Simulation summary

* Cr2IrSe5 in Pm, No. 6: r2SCAN+rVV10 volume per atom 19.6 Å3/atom
* Lu2ZnO4 in Fd-3m, No. 227: DFT (r2SCAN) volume per atom 13.4 Å3/atom
* W2Ge in P-1, No. 2: DFT (r2SCAN) volume per atom 18.1 Å3/atom
* Zn2Ge4(NH3)4(CH3)4SeS7 in P1: hybrid DFT (HSE06) volume per atom 19.0 Å3/atom
* WBi in P4/nmm, No. 129: r2SCAN+rVV10 volume per atom 24.4 Å3/atom
* Y3MnO6 in C2/c, No. 15: r2SCAN+U volume per atom 13.1 Å3/atom
* Ti5O8 in P1, No. 1: hybrid DFT (HSE06) volume per atom 10.8 Å3/atom
* α-P3N5 in C2/c, No. 15, no spin: r2SCAN+rVV10 volume per atom 12.2 Å3/atom [experiment: P3N5 (Imm2): volume 9.25 Å³/atom (diffraction)]
* SrGe4 in R-3m, No. 166: r2SCAN+rVV10 volume per atom 24.3 Å3/atom
* Hf3Si5 in Cmcm: DFT (r2SCAN) volume per atom 16.4 Å3/atom
* YMgAuO3 in Cm: DFT (r2SCAN) volume per atom 13.6 Å3/atom
* ScWAs3 in P21/m, No. 11: r2SCAN+rVV10 volume per atom 18.1 Å3/atom